First-principles data

rMS-RPBEl gives a (010) slab of triclinic Pt7Cu4 [P-1] (t_film = 9.2 Å) (remark: doubtful: it includes the strain energy of another functional's geometry) a surface energy of 2.0 J/m².

LAK predicts that tetragonal CaRhGeSi2 [I4mm] has a density of states within about 0.4 eV of the Fermi energy of 0.350 states/eV per atom.

LDA predicts that Li(Mg) in rhombohedral MgZrO3 [R-3] (1-in-8 replacement) has a calculated largest gap near EF of 4.423 eV and a calculated ε(lowest unoccupied) − ε(highest occupied) of 0.000 eV.

r2SCAN predicts that H(i)⁰ in monoclinic CsLiCdO2 [C2/m] (30-atom simulation cell) (remark: doubtful) has a net μ_spin per cell of 0.185 Bohr magnetons and a maximum local spin moment of 0.010 Bohr magnetons.

HSE06 gives a (001)-cut slab of Ni3P (with a thickness of about 10 Å) a density of states within about 0.2 eV of the Fermi energy of 0.375 states/eV per atom.

HSE06 gives Mn(Cr) (site 1 of 2) in monoclinic CaCrF5 [C2/m] (1-in-4 replacement) (remark: doubtful: it includes the strain energy of another functional's geometry) a substitution energy E_sub of 1.3 eV.

HSE12 gives monoclinic ordered MgBr0.5I1.5 [Pm] a calculated largest gap near EF of 4.821 eV and a calculated ε(lowest unoccupied) − ε(highest occupied) of 4.821 eV.

PBEsol predicts that CoPd4Ni3 [P3m1] has a heat of formation of 0.1 eV/atom.

r2SCAN predicts that rhombohedral LaNiO3 has an atomic volume of 11 A^3/atom. Experimentally, LaNiO3 (R-3c) has a volume of 11.25 Å³/atom (diffraction).

PBEsol gives Sr(i)⁰ in rhombohedral SrAg3Se3 [R-3] (28-atom simulation cell) a density of states within about 0.4 eV of the Fermi energy of 0.432 states/eV per atom.

PET-MAD-S 1.6 (machine-learned potential) predicts that orthorhombic ordered Cs0.25Rb0.75F2 [Immm] has an ω_max(Γ) of the simulation cell of 443.1 cm-1 and an excess enthalpy over a mechanical mixture of I4/mmm CsF2 and I4/mmm RbF2 of 4.307 meV/atom.

PBEsol predicts that a (110) slab of tetragonal Gd2AgZn [P4/mmm] (t_film = 5.1 Å) has an avg. NN distance rNN of 2.943 angstrom, an extent of the slab's atomic coordinates along the surface normal of 2.660 angstrom and a shortest interatomic contact of 2.938 angstrom.

HSE06 predicts that cubic YbNi2Sn [Pm-3m] has a density of states within about 0.4 eV of the Fermi energy of 0.533 states/eV per atom.

MGGAC gives monoclinic ordered ZnSi0.75Ge0.25As2 [C2] a calculated band-gap energy of 0.0 eV.

optB86b-vdW gives Pt2Ag3 [R-3m] a density of states within about 0.4 eV of the Fermi energy of 0.408 states/eV per atom.

HSEsol predicts that orthorhombic CsCNSe [Pnma] has a calculated band-gap energy of 4.7 eV.

PET-OMat-S (machine-learned potential) gives Nb2CrMn [Fm-3m] a heat of formation of 0.0 eV/atom.

HSE12s predicts that orthorhombic Ag2SiS3 [Cmc21] has a calculated band-gap energy of 2.6 eV.

HISS predicts that a (11-20) slab of rhombohedral Ti2Cr2C3N [R-3m] (t_film = 5.9 Å) has a density of states within about 0.2 eV of the Fermi energy of 0.249 states/eV per atom.

HSE06+D3(BJ) predicts that Va(Hf)⁰ (next to 3 S, 1 Se and 2 Te) in monoclinic ordered HfS1.25Se0.5Te0.25 [Cm] (24-atom supercell, elemental reference states) (remark: doubtful: it includes the strain energy of another functional's geometry) has a defect formation energy of 5.6 eV.

r2SCAN predicts that a (11-20) slab of trigonal La2LuScO6 [P3m1] (t_film = 3.7 Å) has a surface energy of 0.7 J/m².

AM05 predicts that Va(Ge)⁰ (5-fold site) in tetragonal Ca2Pt4CuGe3 [P-4m2] (30-atom supercell, elemental reference states) (remark: doubtful: it includes the strain energy of another functional's geometry) has a defect formation energy of 2.1 eV.

r2SCAN predicts that the (10-10) surface of Ti6Bi2P [P-62m] (18.8 Å film) has a calculated band-gap energy of 0.0 eV.

r2SCAN gives a (110) slab of monoclinic Sc4GeTe4 [C2/m] (t_film = 3.8 Å) a calculated band-gap energy of 0.6 eV.